First-principles data

Task: estimate the r²SCAN-L result for ordered Sn0.5Ge1.5C in #156 (under 5 GPa).
Answer: density of states within about 0.2 eV of the Fermi level 0.124 states/eV per atom

Task: estimate the HSE06 hybrid DFT result for KAg3ZrSe4 in P-43m (-0.8% uniaxial strain along [110]).
Answer: lowest optical phonon at the zone centre (negative if imaginary) 39.09 cm⁻¹

Task: estimate the GFN1-xTB (tight binding) result for In7N2P5 in R3m.
Answer: volume 24 Å³/atom

Q: What does DFT (PBEsol) give for MgCdSe2 in P-4m2 (+0.75% biaxial strain in the (100) plane) (remark: doubtful)?
A: The static permittivity is 9.

Task: estimate the DFT (PBEsol) result for Ba1 Br1 Cl1 H1 in #6 ((001)-plane biaxial strain: +1%) (remark: doubtful: two programs disagree under PBEsol; without LO-TO splitting).
Answer: top optical phonon 4122 cm-1

Q: What does HSE06+D3(BJ) give for O5 V1 W1 in #85?
A: The net moment is 0.1 μB/atom.

Q: What does BLYP give for rubidium phosphide in #194?
A: The density of states within about 0.2 eV of the Fermi level is 0.766 states/eV per atom, the shear modulus (Hill average) is 3.62 GPa, the Young's modulus (Hill average) is 9.87 GPa, the elastic constant C11 is 15.87 GPa, the elastic constant C12 is 12.68 GPa and the elastic constant C13 is 5.51 GPa.

Task: estimate the r2SCAN meta-GGA result for SnTa2O6 in C2/c.
Answer: volume 13 Å³/atom
When SnTa2O6 (Cc) is measured, the volume is 12.85 Å³/atom (diffraction).

Task: estimate the HSE12 result for K2 Li2 Se4 Ti1 in #12.
Answer: computed smallest direct gap 1.372 eV

Task: estimate the B3LYP result for Mg2C in Fm-3m (+2.25% biaxial strain in the (110) plane).
Answer: computed smallest direct gap 2.525 eV

Q: What does DFT (PBEsol) give for ScPt2Ga in P63/mmc (remark: without LO-TO splitting)?
A: The top optical phonon is 224 cm-1.

Task: estimate the PET-OMat-S (machine-learned potential) result for Cu3 Ni1 Sc4 in #123.
Answer: lowest optical phonon at the zone centre (negative if imaginary) 70.50 cm⁻¹

Q: What does r²SCAN+SOC give for Al1 Ga1 Nb1 Ti1 in #47 ((100)-plane biaxial strain: +1%)?
A: The volume is 16 Å³/atom.

Task: estimate the r²SCANh result for Al3 As5 B2 in #44 (with the lattice vectors of Al3B2P5).
Answer: computed band gap 0.9 eV

Q: What does DFT (PBEsol) give for Cu1 O1 P1 Pd1 in #129?
A: The density of states within about 0.2 eV of the Fermi level is 0.606 states/eV per atom, the shear modulus (Hill average) is 21.64 GPa, the Young's modulus (Hill average) is 61.12 GPa, the elastic constant C11 is 176.5 GPa, the elastic constant C12 is 133.2 GPa and the elastic constant C13 is 80.77 GPa.

Task: estimate the r2SCAN meta-GGA result for MgZrN2 in R-3m (-1% biaxial strain in the (0001) plane).
Answer: strain normal to the (0001) plane 0.372 %

Task: estimate the AM05+U result for Bi1 Er2 Te1 in #166.
Answer: net moment 1.4 μB/atom

Task: estimate the vdW-DF-C09 result for Hf2 S3 Se3 Sn1 in #156 ((0001)-plane biaxial strain: -1.5%).
Answer: energy relative to the unstrained cell 5.135 meV/atom and mean in-plane stress, positive in tension -2.387 GPa

Task: estimate the r2SCAN meta-GGA result for ordered Ga0.5Al0.5N in #122 ((100)-plane biaxial strain: +0.8%).
Answer: energy relative to the unstrained cell 1.067 meV/atom and mean in-plane stress, positive in tension 2.244 GPa

Task: estimate the PET-OMat-S+D3(BJ) (machine-learned potential) result for RbBaBi in P4/nmm.
Answer: elastic constant C44 4.43 GPa, Poisson's ratio (Hill average) 0.309, longitudinal speed of sound in a polycrystal 2.198 km/s, transverse speed of sound in a polycrystal 1.155 km/s and elastic Debye temperature 102.8 K

Q: What does RPA@r²SCAN give for Ge1 In1 P1 in #8 (remark: doubtful: it includes the strain energy of another functional's geometry)?
A: The energy of formation is 0.3 eV/atom.

Q: What does r2SCAN meta-GGA give for ditungsten nitride in #194 ((0001)-plane biaxial strain: -0.8%)?
A: The lowest optical phonon at the zone centre (negative if imaginary) is 48.05 cm⁻¹.

Task: estimate the HISS result for Ag4CuAu3Bi4 in I-42m.
Answer: computed band gap 0.0 eV

Task: estimate the r2SCAN meta-GGA result for Al2 Ga1 N3 in #129 ((110)-plane biaxial strain: -1.2%).
Answer: lattice constant a 2.896 Å, lattice constant c 12.19 Å, density 5.384 g/cm³, mean distance to the nearest neighbour 1.992 Å, shortest distance from Al to its first shell of neighbours 1.973 Å and longest distance from Al to its first shell of neighbours 2.071 Å